Simulation summary

formula & space group & case & method & remark & calculated band gap [eV] & experimental value \\
\hline
In$_{5}$GaSb$_{6}$ & C222 & (010)-plane biaxial strain: +1% & HSE & - & 0.17 & - \\
AgSbS2 & P4mm & - & PBEsol+D3(BJ) & - & 0.00 & AgSbS2 (phase not stated): band gap 1.73 eV \\
Hf$_{3}$PtS$_{6}$Se$_{2}$ & P3m1 & - & SCAN0 & - & 2.07 & - \\
CdZn$_{3}$O$_{4}$ & R$\bar{3}$m & (0001)-plane biaxial strain: -1% & r2SCAN+D4 & - & 0.89 & CdZn3O4 (alloy, P63mc): band gap 2.46 eV (film, near-band-edge luminescence) \\
Heusler Ni$_{2}$CuSn & - & (111)-plane biaxial strain: -1% & DFT-LDA & - & 0.00 & - \\
Lu2NiIrAl4 & Amm2 & biaxially strained by -1.5% in the (010) plane & GGA-PBEsol & - & 0.00 & - \\
3R-LaCuO$_{2}$ & - & (11$\bar{2}$0)-plane biaxial strain: +1.5% & r2SCAN0 & - & 4.79 & - \\
ScCr$_{4}$C$_{4}$ & I4/m & - & WC & - & 0.00 & - \\
Zn2LaBiO6 & R-3 & +5.4% shear strain between [11-20] and [1-100] & DD-r2SCANH & - & 4.10 & - \\
Ba$_{4}$YBiO$_{8}$ & Cmmm & - & DD-r2SCANH & - & 4.18 & - \\
CoCu$_{3}$Ni$_{4}$ & P4/mmm & - & r²SCAN & - & 0.00 & - \\
AlIn2Se3 & P1 & +3.6% uniaxial strain along [010] & sX-LDA & - & 1.14 & - \\
TaNbAu8Ag2 & P4/mmm & +1.5% uniaxial strain along [001] & r²SCAN & - & 0.00 & - \\
monoclinic InSe & - & - & evGW0@r2SCAN & - & 1.81 & InSe (rhombohedral, R3m): band gap 1.32 eV (indirect) \\
SrCuO$_{2}$ & Cmcm & - & PBEsol+DMFT & - & 3.10 & optical gap 1.42 eV (roughly, for light polarised along the Cu–O chains, at 300 K, by optical absorption and photoreflectance, on a single crystal) \\
Hf$_{2}$ZrNbS$_{8}$ & P3m1 & uniaxial strain ε = +1.6% along [1$\bar{1}$00] & vdW-DF2 & - & 0.00 & - \\
NaSc2SbO6 & R3 & - & WC & - & 3.39 & - \\
IrCo8 & I4/mmm & at 16 GPa & GGA-PBEsol & - & 0.00 & - \\
Rh4Ni & R-3m & - & r²SCAN & - & 0.00 & - \\
HfZrTaSe$_{6}$ & R3 & - & HSE06+D3(BJ) & - & 0.00 & - \\
Mg3Hg2STe4 & R3m & - & SOGGA11-X & - & 2.93 & - \\
CaHfSiO$_{5}$ & C2/c & - & SCAN0 & - & 7.77 & - \\
cubic CaMn$_{7}$O$_{12}$ & - & - & HSE & not the ground state & 0.00 & - \\
In$_{2}$BiAs & P$\bar{4}$m2 & with the lattice vectors of In$_{2}$BiSb & HSE & - & 0.00 & - \\